With mBJ, we obtain for orthorhombic NaOH in Pbcm, orthorhombic (+1.5% biaxial strain in the (010) plane) a calculated E_gap of 6.7 eV. With LAK, we obtain for trigonal Ge2Si9C in P3m1, trigonal (+0.8% biaxial strain in the (0001) plane) a calculated E_gap of 0.0 eV. With r2SCAN, we obtain for orthorhombic MnFe3 in Pmm2, orthorhombic (+1.6% biaxial strain in the (010) plane) a calculated E_gap of 0.0 eV. Calculations on monoclinic HfNb5N6 in C2/m, monoclinic (+1.5% uniaxial strain along [100]) with PBE yield a calculated E_gap of 0.0 eV. As measured, unstrained SrPd2As2 (ThCr2Si2 type, collapsed tetragonal, I4/mmm) has a band gap of 0 eV (a metal, no gap). Calculations on SrPd2As2 in I4/mmm (+3% biaxial strain in the (001) plane, other dimensions held) with PBEsol yield a calculated E_gap of 0.0 eV. Calculations on monoclinic MgBi2SnO6 in Cm, monoclinic (at 5 GPa) with optB86b-vdW yield a calculated E_gap of 2.6 eV. With HSE06@PBE, we obtain for tetragonal In2GaBAs4 in I-4, tetragonal a calculated E_gap of 1.1 eV. Measurements on unstrained SiC (3C, F-43m) find a band gap of 2.39 eV (298 K). With HSE06@PBE, we obtain for 3C-SiC in F-43m, cubic (+4.5% biaxial strain in the (001) plane) a calculated E_gap of 1.5 eV. In the lab, Bi2Te3 (R-3m) shows a band gap of 0.15 eV (rhombohedral tetradymite, spectroscopy). Calculations on rhombohedral Bi2Te3 in R-3m, rhombohedral with B3LYP yield a calculated E_gap of 0.9 eV. With PW91, we obtain for rhombohedral RhCo in R-3m, rhombohedral (+2.4% biaxial strain in the (11-20) plane) a calculated E_gap of 0.0 eV. Calculations on orthorhombic GaAl5As6 in Pmm2, orthorhombic (-1.5% biaxial strain in the (001) plane) with HSE06@PBE yield a calculated E_gap of 2.0 eV. When S (native sulfur, Fddd) is measured, the band gap is 2.6 eV (approximate). Calculations on trigonal S in P3221, trigonal with PBE+D3(BJ) yield a calculated E_gap of 1.7 eV. In the lab, unstrained SiO2 (P42/mnm) shows an optical gap of 8.75 eV (single crystal, 290 K, optical absorption threshold). With HSE06@PBE, we obtain for stishovite (SiO2) (+1.2% shear strain between [100] and [001]) a calculated E_gap of 7.8 eV. Calculations on orthorhombic GeSiO4 in Cmmm, orthorhombic (+3% shear strain between [010] and [100]) with PBEsol yield a calculated E_gap of 2.7 eV. With HSE03, we obtain for CdHgS2 in P3m1 (+1% uniaxial strain along [11-20]) a calculated E_gap of 0.9 eV. Calculations on monoclinic NbTiSiGe in Pm, monoclinic with PBE yield a calculated E_gap of 0.0 eV.